DFT results

As2 Ga1 In2 Sb1 (P3m1, #156), (11-20) face, 6.5-Å-thick slab / GGA-PBE / theoretical smallest direct gap 0.496 eV
Ge1 Pd6 Si2 (P3, #143), neutral N interstitial (N_i), 27-atom supercell / GGA-PBE / density of states within about 0.4 eV of the Fermi level 0.269 states/eV per atom
ordered In0.75Ga0.25P (R3m, #160), (11-20) face, 6.1-Å-thick slab / PBE+D3 / ionization potential 5.11 eV
C4 Ge1 Si3 Sn2 (P3m1, #156), P dopant on a C site (PC) (next to 3 Si and 1 Sn), 1 out of 16 / r²SCAN / density of states within about 0.4 eV of the Fermi level 0.093 states/eV per atom
AlSb (aluminium antimonide) (F-43m, #216), (110) face, 8.7-Å-thick slab / GGA-PBEsol / ionization potential 4.90 eV [experimental value: ionisation energy = 5.15 eV (single crystal, (110) face, photoelectric threshold)]
Ga3 Se1 Te2, Sb dopant on a Te site (SbTe) (site 4 of 4) in a sheet, dopant: Sb, 25% / GGA-PBEsol / theoretical widest gap near the Fermi level 0.847 eV / theoretical gap between filled and empty levels 0.000 eV
ordered Zr0.5Ti0.5Se2 (P2/m, #10) / PBE+D2 / density of states at the Fermi level 0.209 states/eV per atom
C5 Ge1 (P3m1, #156), (11-20) face, 5.5-Å-thick slab / SCAN / ionization potential 5.06 eV
BP, (10-10) film, about 8 Å thick / GGA-PBEsol / electron affinity 4.51 eV
Ag1 Au3 (R-3m, #166), neutral Au vacancy defect (VAu) (site 4 of 4), supercell of 32 atoms, under gold-rich conditions / MACE-MPA-0 (machine-learned potential) / formation energy 0.39 eV
Al3GaAs4 (P-43m), neutral Ga interstitial, 32-atom cell, from the pure elements / PBE+D3 (remark: doubtful: it includes the strain energy of another functional's geometry) / formation energy 2.79 eV
In1 N4 Sc1 Zr2 (R3m, #160), neutral antisite In on the Zr sublattice (InZr) (site 1 of 2), 32-atom supercell / GGA-PBEsol / density of states within about 0.4 eV of the Fermi level 0.179 states/eV per atom
Ir1 Ru2 (C2/m, #12), (001) face, 12.5-Å-thick slab / GGA-PBE / density of states within about 0.2 eV of the Fermi level 1.071 states/eV per atom
Ni2Cu3 (Immm) / EAM (force field) / lowest optical phonon at the zone centre (negative if imaginary) 91.94 cm⁻¹
Sr2NCl (strontium nitride chloride) (R-3m, #166), at a (0001) biaxial strain of +1% / GGA-PBEsol / lattice constant a 3.892 Å / lattice constant c 20.82 Å [experimental value: unstrained Sr2NCl (R-3m): a = 3.889, c = 20.898 Å (diffraction)]
La1 Ru3 Si2 (P6/mmm, #191) / RPBE / density of states within about 0.4 eV of the Fermi level 0.836 states/eV per atom
Al1 N3 Sc2 (P-3m1, #164), O dopant on a N site (ON) (next to 3 Al and 3 Sc), 1 out of 12 / r2SCAN+rVV10 / substitution energy -2.59 eV
zabuyelite (dilithium carbonate), neutral O vacancy defect (VO) (3-fold site), 36 atoms per supercell, pure elements as reference / PBE+D3(BJ) (remark: doubtful: it includes the strain energy of another functional's geometry) / formation energy 4.91 eV
Ge2 Ni3 Pt5 Si6 (Pm, #6), neutral Si vacancy defect (VSi) (site 6 of 6), 32 atoms per supercell, pure elements as reference / GGA-PBE / formation energy 1.12 eV
rock-salt lead monoselenide, (110) face, 13.1-Å-thick slab / r²SCAN (remark: doubtful: it includes the strain energy of another functional's geometry) / surface energy 0.34 J/m2
Ru2 Si1 Zn1 (P4/mmm, #123) / GGA-PBEsol / density of states within about 0.4 eV of the Fermi level 0.760 states/eV per atom
ThCr2Si2-type BaRh2As2 (I4/mmm, #139), (101) face, 7.7-Å-thick slab / LDA / work function 3.69 eV
InTe (P63/mmc), (10-10) surface, 3.7 Å film / MACE-MPA-0 (machine-learned potential) / surface energy 0.21 J/m2
orthorhombic tridymite (silicon(IV) oxide) (C2221, #20), (110) face, 13.1-Å-thick slab / PBEsol+D3(BJ) (remark: doubtful: it includes the strain energy of another functional's geometry) / surface energy 1.83 J/m2 [experimental value: SiO2 (amorphous): mean surface energy = 0.26 J/m² (296 K, total surface energy, anhydrous, heat of solution)]
Pb2 S3 Se3 Sn4 (Pm, #6), neutral Se vacancy defect (VSe) (site 3 of 3), 24 atoms per supercell, pure elements as reference / PET-OMat-S (machine-learned potential) / formation energy 2.12 eV
FeSi (iron monosilicide), (001) film, thickness ~9 Å, Pd replacing the outermost Fe atoms / GGA-PBEsol (remark: doubtful) / ionization potential 4.63 eV
rock-salt scandium(III) nitride (Fm-3m, #225), (110) face, 15.8-Å-thick slab / GGA-PBEsol / mean distance to the nearest neighbour 2.154 Å / distance between the film's outermost nuclei 14.02 Å / shortest distance between two atoms 2.093 Å
Se6 Sn2 Zr1, sheet / rSCAN / electron affinity 5.68 eV
ordered Mg0.5Hg0.5S (R3m, #160), (11-20) face, 6.1-Å-thick slab / HSE06@PBE / ionization potential 6.47 eV
BAl2N3 (Cm) / GGA-PBE / volume 9.0 Å³/atom
Si3CGe2 (P3m1), N substituting for C, under +2.25% of biaxial strain in the (0001) plane (on the ordered crystal's own axes), 1 in 4 / GGA-PBEsol / substitution energy -2.11 eV
Nb1 O4 V1 (Pmn21, #31) / GGA-PBE (remark: doubtful) / formation energy -2.54 eV/atom